DFT results

InYCu (P6<sub>3</sub>/mmc) was studied in HISS, where its bulk modulus equals 73 GPa.
HfTaPdSb3 (I212121) was studied in PET-MAD-S 1.6 (machine-learned potential), where its shear modulus (Hill average) equals 48.23 GPa, its Young's modulus (Hill average) equals 127.3 GPa, its highest zone-centre vibration of the computed cell equals 203.2 cm⁻¹, its energy of mixing from Ta2PdSb3 and Hf2PdSb3 in the P-4m2 structure equals 5.062 meV/atom, its Poisson's ratio (Hill average) equals 0.320 and its longitudinal speed of sound in a polycrystal equals 4.101 km/s.
Within MACE-MPA-0 (machine-learned potential), Ca<sub>2</sub>SiO<sub>4</sub> (C2/c) is found to have a volume of 14.1 Å³ per atom. In experiments on Ca2SiO4 (P21/c), the volume is 12.32 Å³/atom (diffraction).
Within r2SCAN+SOC, TeO2 (C2) (+3% biaxial strain in the (100) plane) is found to have an energy relative to the unstrained cell of 5.042 meV/atom and a mean in-plane stress, positive in tension of 1.649 GPa.
LaSeF (P-6m2) was studied in DFT (LDA), where its bulk modulus equals 96 GPa.
Ge<sub>2</sub>W (I4/mmm) was studied in WC, where its calculated band gap equals 0.00 eV.
BaPt4Al (F-43m) was studied in DFT (r2SCAN), where its formation energy equals -0.49 eV per atom.
Within hybrid DFT (HSE06), chalcopyrite ZnGeP2 (I-42d) is found to have a volume of 20.1 Å³ per atom. Experiment gives it a volume of 20.05 Å³/atom (diffraction).
MgCaSbCl (R-3m) was studied in rVV10, where its volume equals 27.5 Å³ per atom.
Within vdW-DF, Ru<sub>2</sub>YGeP (I4mm) is found to have a density of states within about 0.4 eV of the Fermi level of 0.416 states/eV per atom.
Al<sub>2</sub>In<sub>3</sub>N<sub>2</sub>P<sub>3</sub> (R3m) was studied in DFT (r2SCAN) (remark: doubtful: differences from other cells or methods may come from unequal k-meshes, smearings or other settings; without LO-TO splitting), where its highest zone-center phonon equals 702 cm⁻¹.
Within DFT (r2SCAN), AgBa<sub>2</sub>P (R-3m) is found to have a formation energy of -0.78 eV per atom.
Within HSE12, ordered Sn<sub>1.5</sub>GeSi<sub>0.5</sub>N<sub>4</sub> (R3m) (under 1.5 GPa pressure) is found to have a calculated smallest direct gap of 2.401 eV.
Within AM05, BiPb<sub>4</sub>Au<sub>4</sub>Sb<sub>3</sub> (P-43m) is found to have an energy of mixing from AuPbSb and AuPbBi in the F-43m structure of 0.510 meV/atom.
CuAgHgGeS3Te (P1) was studied in HSE12s, where its electron effective mass equals 0.13 electron masses.
ordered Ba<sub>0.8</sub>Sr<sub>0.2</sub>O (I4/m) was studied in MACE-MPA-0 (machine-learned potential), where its bulk modulus equals 66 GPa.
GeSi<sub>5</sub> (Imm2) (+2% strain applied along the [001] axis) was studied in GFN1-xTB (tight binding), where its energy relative to the unstrained cell equals 2.432 meV/atom and its uniaxial stress, positive in tension equals 1.768 GPa.
Within DFT (PBEsol), CuRb<sub>2</sub>Sc<sub>3</sub>O<sub>6</sub> (C2/m) (remark: doubtful: it relaxed to a cell whose proportions differ from the given one's by over 8%) is found to have a calculated band gap of 2.58 eV.
Within r2SCAN+rVV10, Sr4Mg2SbAs3 (Cm) (remark: doubtful: it includes the strain energy of another functional's geometry) is found to have a formation energy of -1.23 eV per atom.
NiTiGe (P-62m) was studied in MACE-MPA-0 (machine-learned potential), where its formation energy equals -0.65 eV per atom.
ordered In<sub>0.25</sub>Ga<sub>0.25</sub>Al<sub>0.5</sub>P<sub>0.5</sub>Sb<sub>0.5</sub> (P2) was studied in PET-MAD-S 1.6 (machine-learned potential), where its shear modulus (Hill average) equals 31.41 GPa, its Young's modulus (Hill average) equals 80.17 GPa, its highest zone-centre vibration of the computed cell equals 374.6 cm⁻¹, its energy of mixing from InAlPSb and GaAlPSb in the P2221 structure equals 7.154 meV/atom, its Poisson's ratio (Hill average) equals 0.276 and its Vickers hardness (empirical estimate) equals 4.743 GPa.
Ti<sub>2</sub>Si<sub>3</sub>C<sub>5</sub> (Imm2) was studied in DFT (r2SCAN), where its volume equals 11.4 Å³ per atom.
ordered Rb<sub>2</sub>PdAs<sub>0.5</sub>P<sub>1.5</sub> (Pm) was studied in DFT (r2SCAN), where its highest zone-centre vibration of the computed cell equals 487.2 cm⁻¹ and its energy of mixing from Rb2PdP2 and Rb2PdAs2 in the Cmcm structure equals 2.759 meV/atom.
HgPdTl<sub>2</sub>Br<sub>6</sub> (C2/m) was studied in r2SCAN+SOC, where its formation energy equals -0.77 eV per atom.